Calculated properties

Formula & Symmetry & lab value & Theory & Bulk modulus B [GPa] \\
\hline
PtNbO2 & P-6m2 & - & r2SCAN & 245 \\
BeAl$_{2}$Se$_{4}$ (beryllium aluminum selenide) & Fd$\bar{3}$m & - & r2SCAN & 79 \\
Sr$_{2}$SnO$_{4}$ (strontium tin oxide) & P$\bar{6}$2m & Sr2SnO4 (I4/mmm): bulk modulus 122 GPa (powder, synchrotron XRD in a diamond anvil cell) & r2SCAN & 119 \\
BiAlCl$_{6}$ (bismuth aluminum chloride) & R3 & - & r2SCAN & 11 \\
CaLu3AlSiO9 & P21/c & - & r2SCAN & 138 \\
TiMnO$_{3}$-I & - & bulk modulus 170 GPa & r2SCAN+U & 176 \\
BaSrLa$_{2}$O$_{4}$ (barium strontium lanthanum oxide) & P4/mmm & - & r2SCAN & 109 \\
Ni$_{4}$MnO$_{5}$ (nickel manganese oxide) & R$\bar{3}$m & - & r2SCAN+U & 201 \\
Cs-Hf-Sn-Bi compound CsHf$_{3}$SnBi$_{4}$ & P6/mmm & - & r2SCAN & 25 \\
BeInCl$_{2}$ (beryllium indium chloride) & P$\bar{4}$m2 & - & r2SCAN & 14 \\
LaY$_{2}$Pt$_{3}$Sb$_{3}$ (lanthanum yttrium platinum antimonide) & P3m1 & - & r2SCAN & 99 \\
Ac$_{3}$Au$_{3}$Sb$_{4}$ (actinium gold antimonide) & I$\bar{4}$3d & - & r2SCAN & 72 \\
ScLuBr$_{4}$Cl$_{2}$ & C2/m & - & r2SCAN+rVV10 & 21 \\
Bi$_{2}$Po$_{3}$ & R$\bar{3}$m & - & r2SCAN+rVV10 & 35 \\
AlIr$_{2}$V$_{3}$O$_{12}$ (aluminum iridium vanadium oxide) & Imm2 & - & r2SCAN+U & 113 \\
CrF$_{2}$ (chromium fluoride) & P4$_{2}$/mnm & - & r2SCAN+U & 51 \\
Li2ThP2 & P-3m1 & - & r2SCAN+rVV10 & 63 \\
CaGeTe$_{2}$ & Pmn2$_{1}$ & - & r2SCAN+rVV10 & 38 \\
ScGaS$_{3}$ (scandium gallium sulfide) & Cc & - & r2SCAN & 29 \\
Pd4Cu2AgH3 & I4mm & - & r2SCAN+rVV10 & 159 \\
Ba3AlO4 & I4/mcm & - & r2SCAN & 76 \\
Fe2WO6 & P42/mnm & - & r2SCAN+U & 213 \\
In$_{2}$Rb$_{2}$TeS$_{3}$ & Fmm2 & - & r2SCAN+rVV10 & 25 \\
Ga$_{4}$CdAs$_{4}$S & R3m & - & r2SCAN & 70 \\